Calculated properties

rock-salt RbCl by PBE → atomic volume 38.0 Å3/atom [expt.: volume 35.63 Å³/atom (diffraction)]
ordered Ge<sub>0.25</sub>Si<sub>0.75</sub>O<sub>2</sub> (No. 65), +1.5% (010) biaxial strain by PET-MAD-S 1.6 (machine-learned potential) → E<sub>strained</sub> − E<sub>unstrained</sub> 8.928 meV/atom, ⟨σ<sub>∥</sub>⟩ (tension positive) 11.34 GPa
spinel Y<sub>2</sub>CdS<sub>4</sub>, +1% (001) biaxial strain by r2SCAN → total (electronic + ionic) dielectric constant 13.2
Ba2YCu3O8 (P4/mmm), at 2 GPa by PBEsol → atomic volume 11.9 Å3/atom
Li<sub>2</sub>Ni<sub>2</sub>MnO<sub>6</sub> (No. 5) by PBE+U → magnetic moment per atom 0.46 Bohr magnetons per atom
TiAl (No. 123), cell parameters taken from MnAl by PBEsol → product of resistivity and electron mean free path in the ab plane 6.570 10⁻¹⁶ Ω m², out-of-plane (c-axis) ρλ product 9.695 10⁻¹⁶ Ω m²
AsNbO<sub>4</sub> (No. 31) by PBE → atomic volume 17.1 Å3/atom
In2Ga3P5 (R3m), -2.25% biaxial strain in the (0001) plane by PBEsol → hole effective mass m<sub>h</sub>* harmonically averaged over directions 0.205 m_0, E<sub>strained</sub> − E<sub>unstrained</sub> 11.87 meV/atom, ⟨σ<sub>∥</sub>⟩ (tension positive) -3.901 GPa
Cr<sub>2</sub>F<sub>3</sub>Cl<sub>3</sub>, free-standing 2D crystal, +1.6% in-plane uniaxial strain perpendicular to the shortest lattice vector by PBEsol (remark: doubtful) → electron affinity 4.80 eV
W<sub>2</sub>RuFe<sub>3</sub> (No. 40), +0.5% (010) biaxial strain by PBEsol → lattice parameter a 7.767 Å, unit-cell parameter b 8.124 Å, unit-cell edge length c 4.781 Å, density 14.01 g/cm3, mean NN distance 2.454 Å, smallest first-neighbour distance of tungsten 2.725 Å
Hg<sub>5</sub>S<sub>2</sub>SeTe<sub>2</sub> (No. 107) by MACE-MPA-0 (machine-learned potential) (remark: without LO-TO splitting) → maximum zone-center phonon frequency (no LO-TO splitting) 167 cm⁻¹
TaVO<sub>5</sub> (No. 107) by PBEsol → lattice parameter a 5.091 Å, unit-cell edge length c 9.154 Å, density 4.365 g/cm3, mean NN distance 1.797 Å, smallest first-neighbour distance of vanadium 1.753 Å, distance from V to its farthest first-shell neighbor 1.799 Å